CsCl-type CoFe; r2SCAN+rVV10 (remark: doubtful); mean Fermi speed: 5.711 10⁵ m/s
NbMo2 [No. 164], +2.4% equibiaxial strain in (0001); WC (remark: doubtful); mean Fermi speed: 7.220 10⁵ m/s
CoZnO2 [No. 156]; PW91 (remark: not the ground state); mean Fermi speed: 1.400 10⁵ m/s; spin polarisation in the vicinity of the Fermi level: -46.66 %; largest local magnetic moment (spin contribution): 2.332 Bohr magnetons
CuInAsCl [No. 160]; PBE+D3(BJ) (remark: doubtful); mean Fermi speed: 4.718 10⁵ m/s
Zr2CN [No. 123], lattice parameters set to Nb2CN values; LAK (remark: doubtful); mean Fermi speed: 9.407 10⁵ m/s
hexagonal close-packed Rh, uniaxially strained by -0.5% along [0001]; DFT-r2SCAN (remark: doubtful); mean Fermi speed: 3.892 10⁵ m/s
CdIn [Pmmn], -4.5% biaxial strain in the (001) plane; DFT-PBEsol (remark: doubtful); mean Fermi speed: 11.62 10⁵ m/s; total energy per atom referenced to zero strain: 7.038 meV atom⁻¹
Au2PdSn [No. 187]; DFT (LDA) (remark: doubtful); mean Fermi speed: 7.088 10⁵ m/s
CuTlO2 [No. 166], lattice parameters set to NaTlO2 values; DFT-PBE; mean Fermi speed: 2.076 10⁵ m/s; largest local magnetic moment (spin contribution): 0.064 Bohr magnetons
CdMnO2 [R-3m]; DFT-PBE; mean Fermi speed: 2.374 10⁵ m/s; largest local magnetic moment (spin contribution): 4.303 Bohr magnetons
AuGaTe2 [No. 156], +1% equibiaxial strain in (0001); DFT (LDA) (remark: doubtful); mean Fermi speed: 3.673 10⁵ m/s
TaN [P63/mmc]; DFT-PBEsol (remark: doubtful); mean Fermi speed: 5.017 10⁵ m/s
bcc W; DFT-PBEsol; mean Fermi speed: 8.094 10⁵ m/s; polycrystalline shear modulus in the Voigt-Reuss-Hill approximation: 152.9 GPa; Hill-averaged Young's modulus: 396.3 GPa; second-order elastic constant C11: 538.9 GPa; second-order elastic constant C12: 216.4 GPa; second-order elastic constant C44: 147.5 GPa [expt.: shear modulus = 160.6 GPa (bcc), Young's modulus = 390 GPa (fiber), C11 = 500 GPa (single crystal, 298 K), C12 = 207 GPa (single crystal), C44 = 160.7 GPa (single crystal, 300 K, adiabatic)]
FeCoPdRh [No. 47]; DFT-PBEsol; mean Fermi speed: 3.226 10⁵ m/s; spin polarisation in the vicinity of the Fermi level: -29.56 %; largest local magnetic moment (spin contribution): 2.980 Bohr magnetons
Ge [P63/mmc]; DFT-PBEsol (remark: doubtful); mean Fermi speed: 12.45 10⁵ m/s
Pt2Mo-type VNi2 [No. 71], -0.5% equibiaxial strain in (100); DFT-PBEsol; mean Fermi speed: 3.454 10⁵ m/s; total energy per atom referenced to zero strain: 0.817 meV atom⁻¹; average in-plane stress (σ_xx + σ_yy)/2 (tensile > 0): -2.121 GPa
CoRu [P63/mmc]; rSCAN (remark: doubtful); mean Fermi speed: 3.283 10⁵ m/s
LaIn3 [No. 221]; DFT (LDA) (remark: doubtful); mean Fermi speed: 5.951 10⁵ m/s
Ag3Sb [Pmm2], +2% biaxial strain in the (100) plane; DFT-r2SCAN (remark: doubtful); mean Fermi speed: 8.204 10⁵ m/s; total energy per atom referenced to zero strain: 4.791 meV atom⁻¹
HgSb3 [Pm-3m], on the lattice of HgBi3; SCAN (remark: doubtful); mean Fermi speed: 5.111 10⁵ m/s
InGaNSb [No. 160]; TPSS (remark: doubtful); mean Fermi speed: 4.624 10⁵ m/s
L12 Au3Cu, uniaxially strained by +1% along [001]; r2SCAN+D4; mean Fermi speed: 8.937 10⁵ m/s; total energy per atom referenced to zero strain: 0.284 meV atom⁻¹; applied uniaxial stress (σ > 0 for tension): 0.664 GPa
L21 TiCo2Sn; DFT (LDA); mean Fermi speed: 2.007 10⁵ m/s; largest local magnetic moment (spin contribution): 0.861 Bohr magnetons [expt.: ordered moment = 1.03 μB (for Co, Moment per Co)]
NbBiCl [No. 160]; DFT (LDA); mean Fermi speed: 4.670 10⁵ m/s
NbP [No. 187]; DFT-PBEsol; mean Fermi speed: 3.116 10⁵ m/s
hcp Ni; rSCAN (remark: doubtful); mean Fermi speed: 2.422 10⁵ m/s
PbSiCSn [No. 25], lattice parameters set to GeSiCSn values; DFT-PBEsol (remark: doubtful); mean Fermi speed: 8.570 10⁵ m/s
TaNbAsP [Imm2], +0.8% biaxial strain in the (001) plane; DFT-PBE (remark: doubtful); mean Fermi speed: 3.166 10⁵ m/s
Sb2CuSn [No. 225]; DFT-PBEsol; mean Fermi speed: 9.320 10⁵ m/s
MgGeN2 [No. 187]; rev-vdW-DF2 (remark: doubtful); mean Fermi speed: 1.790 10⁵ m/s
CoNiSnSi [No. 99], -1% equibiaxial strain in (001); PBEsol+SOC; mean Fermi speed: 3.536 10⁵ m/s
Cu3Au-type TiPt3, +1% equibiaxial strain in (110); DFT (LDA); mean Fermi speed: 2.700 10⁵ m/s